| Compound | Symmetry | Method | Remark | Volume [Å³/atom] | experiment |
|---|---|---|---|---|---|
| IrNiPt4Si4 | Pm, no. 6 | PBEsol | - | 14.1 | - |
| CoPt | R3m, no. 160 | MEAM (force field) | - | 13.4 | CoPt (P4/mmm): volume = 13.34 Å³/atom (diffraction) |
| FeCu4Se2S2 | Fmm2 | PBEsol | - | 17.4 | - |
| La3Po4Y | Pm-3m, no. 221 | PBEsol | - | 34.0 | - |
| ordered Sc0.5Ga0.5N | Cm, no. 8 | HSE06 | - | 12.5 | - |
| Pd4Te | P-421c, no. 114 | PBEsol | - | 16.7 | - |
| Li4Si2SeS5 | Cm | LDA | - | 19.2 | - |
| AlAs4Ga5P2 | C2/m, no. 12 | PBEsol | - | 17.9 | - |
| Ag2Ca4GaZn | R-3m, no. 166 | PBEsol | - | 23.9 | - |
| CoCr16Ni | C2/m, no. 12 | r2SCAN | doubtful | 11.3 | - |
| AgAl5Se8 | P-42m, no. 111 | r2SCAN | - | 25.0 | - |
| Br2I2Ra | P1, no. 1 | r2SCAN | - | 41.4 | - |
| K2O | P-3m1 | HSE06 | - | 31.0 | K2O (Fm-3m): volume = 22.22 Å³/atom (diffraction) |
| CY3 | Immm, no. 71 | PET-OMat-S (machine-learned potential) | - | 25.5 | - |
| Ca2N2P2SnZr | P2/m, no. 10 | GAM | - | 18.3 | - |
| C3O2Zr6 | C2/m, no. 12 | HSE06 | - | 13.6 | - |
| AuSn4 | I41/a, no. 88 | r2SCAN | - | 26.2 | AuSn4 (Aea2): volume = 24.84 Å³/atom (diffraction) |
| Al4CoNiRu2 | I4/mmm, no. 139 | SevenNet-l3i5 (machine-learned potential) | - | 12.9 | - |
| Pt3Sc2Zn3Zr | Amm2, no. 38 | LDA | - | 16.5 | - |
| CoHf2Sn | P21/m, no. 11 | r2SCAN+rVV10 | - | 19.2 | - |
| ordered Sn0.5Ge0.5C | P-4m2, no. 115 | PET-OMat-S (machine-learned potential) | - | 14.2 | - |
| Co5Pt3Ge4 | Pm | r2SCAN | - | 13.2 | - |
| Ag2Cl6Hf | P-31m, no. 162 | SevenNet-l3i5+D3(BJ) (machine-learned potential) | - | 25.1 | - |
| Mo2NbPt2Si6 | Cm, no. 8 | r2SCAN | - | 14.4 | - |